Calculations on CeCu₂Si₂ (space group #139) (treated as non-magnetic) with DFT-r2SCAN yield a mean atomic volume of 16.1 Å³/atom. In experiments on CeCu2Si2 (I4/mmm), the volume is 16.59 Å³/atom (198 K, diffraction). Calculations on NaH₄BO₄ (space group #32) with r²SCAN+rVV10 yield a mass per unit volume of 2.13 g cm⁻³, an energy relative to the most stable decomposition products of 19 meV/atom and an E_coh of 4.45 eV per atom. Measurements on NaH4BO4 (triclinic, P-1) find a density of 1.905 g/cm³ (298 K). Calculations on NaMn₂Cl₆ (space group #12) with r²SCAN+U yield a net magnetization of 1.00 Bohr magnetons per atom. Calculations on La2NiFeO6 (space group P21/c) with r²SCAN+U yield a current spin polarization along the optimal direction of 0.0 %, a largest altermagnetic band splitting of 0.00 eV, an average altermagnetic spin splitting of 0.000 eV and an energy by which the lowest altermagnetic ordering is favored over its best non-AM competitor of -11.7 meV per magnetic atom. With r²SCAN+rVV10, we obtain for half-Heusler YNiBi a net magnetization of 0.00 Bohr magnetons per atom. With DFT-HSE06, we obtain for TlBa₂TaO₆ (space group #225) a theoretical minimum direct band gap of 4.33 eV. With DFT-r2SCAN, we obtain for ScThS3 (space group Cmcm) (metal: Li, role: anode) an average discharge voltage to a 0.05 V cutoff vs. Li metal of 0.38 V, a capacity for lithium uptake on discharge to 0.05 V of 431 mAh/g and a volume expansion on discharge to 0.05 V vs. Li metal of 81 %. Calculations on LiOH·H₂O (space group #12) with G0W0 from r²SCAN yield a smallest vertical quasi-particle gap at the G₀W₀ level with an r²SCAN reference of 8.98 eV and an offset of the smallest direct gap above the band gap in G0W0 starting from r2SCAN of 0.16 eV. Calculations on Bi₄CuCoO₈ (space group #13) with DFT-r2SCAN (remark: the magnetic order is undecided) yield a net magnetization of 0.00 Bohr magnetons per atom. Calculations on Pb₆SiO₈ (space group #216) with DFT-HSE06 yield a theoretical minimum direct band gap of 3.41 eV. With a test of r²SCAN+U's magnetic order (no splitting calculated), we obtain for CoCrO(PO4) (space group Imma) a mean AM spin splitting at the HSE06 level of 0.000 eV. With DFT-PBE, we obtain for Ti4Ni9Ga3 (space group Pm-3m) a shear modulus G of 42 GPa and a Young's modulus (Y) of 116 GPa. Calculations on AgMnP₂Se₆ (space group #5) with r²SCAN+rVV10 yield a mass per unit volume of 4.93 g cm⁻³, an energy relative to the most stable decomposition products of -10 meV/atom, an E_coh of 3.31 eV per atom and a DOS at the Fermi level of 0.39 per eV per atom. Calculations on RbInCrF₄ (space group #8) with r²SCANh yield a site magnetic moment (max.) of 2.89 μB, a spontaneous magnetization of 0.00 T and a FM stabilisation energy against the most favourable competing order of -35 meV per magnetic atom. Calculations on Co₂Rh₂Pt (space group #92) with DFT-r2SCAN yield a formation energy from the elements of -0.06 eV per atom. Calculations on SrOsO₄ (space group #7) with a study of an altermagnet's splitting in HSE06 (with r²SCAN's k-mesh correction) yield a mean AM spin splitting at the HSE06 level of 0.030 eV. With DFT-r2SCAN, we obtain for Pd₄BiSb₁₂ (space group #4) a shear modulus G of 25 GPa and a Young's modulus (Y) of 62 GPa. With DFT-HSE06, we obtain for alpha-GaGeTe a theoretical bandgap energy of 0.90 eV. Calculations on GdOs₂B₂ (space group #70) with DFT-PBE yield a shear modulus G of 59.2 GPa and a Young's modulus (Y) of 161 GPa. With DFT-r2SCAN, we obtain for LiZrIrSn (space group #216) a formation energy from the elements of -0.85 eV per atom. Calculations on YScSe₃ (space group #62) with DFT-r2SCAN yield a mean atomic volume of 24.3 Å³/atom. Calculations on YTh₂B₆ (space group #191) with DFT-r2SCAN yield a mass per unit volume of 8.69 g cm⁻³, an energy relative to the most stable decomposition products of 45 meV/atom, an E_coh of 6.44 eV per atom and a DOS at the Fermi level of 0.22 per eV per atom. With r²SCAN+rVV10, we obtain for BaPtHg (space group #194) a net magnetization of 0.00 Bohr magnetons per atom. Calculations on BaZnO₂ (space group #122) with DFT-HSE06 yield a theoretical minimum direct band gap of 3.93 eV.